{"compound": "rhombohedral BiAlO3", "space_group": "R3c", "method": "r²SCAN+rVV10", "average volume per atom [Å3/atom]": 11}
{"compound": "Sm2InTe", "space_group": "Cmcm", "method": "r²SCAN+rVV10", "average volume per atom [Å3/atom]": 30}
{"compound": "KPtSb2", "space_group": "Cmcm", "method": "r²SCAN+rVV10", "average volume per atom [Å3/atom]": 27}
{"compound": "YZnAsO", "space_group": "P4/nmm", "method": "r²SCAN+rVV10", "average volume per atom [Å3/atom]": 17}
{"compound": "CoNiAs", "space_group": "Amm2", "method": "r²SCAN", "average volume per atom [Å3/atom]": 12}
{"compound": "Mg2ZrSn", "space_group": "P4/mmm", "method": "r²SCAN", "average volume per atom [Å3/atom]": 21}
{"compound": "TbCuGa2", "space_group": "Cmcm", "method": "r²SCAN", "average volume per atom [Å3/atom]": 18}
{"compound": "TiBe", "space_group": "Pm-3m", "method": "r²SCAN", "average volume per atom [Å3/atom]": 13}
{"compound": "Sr6In2O", "space_group": "Fm-3m", "method": "r²SCAN", "average volume per atom [Å3/atom]": 34}
{"compound": "InAl2N3", "space_group": "Cmc2_1", "method": "r²SCAN+rVV10", "average volume per atom [Å3/atom]": 12}
{"compound": "K2MgGeTe4", "space_group": "I-42m", "method": "vdW-DF-cx", "average volume per atom [Å3/atom]": 32}
{"compound": "CuHgInTe3", "space_group": "I-42d", "method": "r²SCAN+rVV10", "average volume per atom [Å3/atom]": 31}
{"compound": "CaBi4O9", "space_group": "P2/c", "method": "r²SCAN", "average volume per atom [Å3/atom]": 15}
{"compound": "Fe3CoAl4", "space_group": "P4/mmm", "method": "r²SCAN", "average volume per atom [Å3/atom]": 12}
{"compound": "β-FeMoO4", "space_group": "C2/m", "method": "r²SCAN+U+rVV10", "average volume per atom [Å3/atom]": 14}
{"compound": "potassium aluminium tetrafluoride (KAlF4)", "space_group": "P2_1/m", "method": "r²SCAN+rVV10", "average volume per atom [Å3/atom]": 13, "observed": "volume 13.58 Å³/atom (diffraction)"}